Computed values

Task: estimate the r2SCAN+SOC result for Zr substituting for Co in C15 NbCo2 (space group Fd-3m) (25% Zr).
Answer: average DOS within approximately ±0.4 eV of the Fermi level 1.161 states/eV per atom

Q: What does GGA-PBEsol give for tetragonal Sc₂RuCo(110) surface (space group P4/mmm) (11.1 Å film)?
A: The work function Φ is 4.01 eV.

Q: What does r²SCAN give for a neutral Pd vacancy (site 6 of 7) in PtPd14Bi (space group Amm2) (32-atom cell)?
A: The average outward displacement of the defect's nearest neighbors is -0.043 angstrom and the maximum host-atom displacement Δr_max is 0.202 angstrom.

Q: What does r2SCAN+D3(BJ) give for orthorhombic Sc₆Ag₅Sn(001) surface (space group Immm) (14.4 Å film)?
A: The work function Φ is 3.72 eV.

Task: estimate the r²SCAN result for Ti substituting for V (site 2 of 2) in HfV2MoO10 (space group Pmn21) (1 in 4).
Answer: substitution energy E_sub 1.03 eV

Task: estimate the HSE result for trigonal TlMnSbI₆(11-20) surface (space group P312) (11.3 Å film).
Answer: calculated Eg 2.77 eV

Q: What does r2SCAN+rVV10 give for the point defect Xeᵢ⁰ in monoclinic Y₂NiF₈ (space group C2/m) (33-atom cell)?
A: The calculated largest energy gap near the Fermi level is 2.139 eV and the calculated ε(lowest unoccupied) − ε(highest occupied) is 2.139 eV.

Q: What does HSE give for a neutral Te vacancy (site 3 of 7) in Cd6HgTe7 (space group R3m) (42-atom cell, from the pure elements)?
A: The ΔEf is 3.04 eV.

Q: What does GGA-PBEsol give for the point defect In_Ca⁰ in hexagonal Ba₄CaInAl₅ (space group P-6m2) (44-atom cell)?
A: The average DOS within approximately ±0.4 eV of the Fermi level is 0.591 states/eV per atom.

Q: What does PBEsol+D3(BJ) give for monoclinic In₄GaAs₃Sb₂(010) surface (space group Cm) (6.6 Å film) (remark: doubtful: it includes the strain energy of another functional's geometry)?
A: The surface energy per unit area is 0.78 J/m^2.

Q: What does HSE give for the point defect As_N (next to 3 B) in orthorhombic AlB₄N₅ (space group Imm2) (1 in 25)?
A: The calculated largest energy gap near the Fermi level is 3.856 eV and the calculated ε(lowest unoccupied) − ε(highest occupied) is 3.856 eV.

Task: estimate the GFN1-xTB (tight binding) result for hexagonal-diamond Ge (space group P63/mmc).
Answer: cell volume per atom 24.3 Å³/atom
In experiments on Ge (Fd-3m), the volume is 22.64 Å³/atom (298 K, diffraction).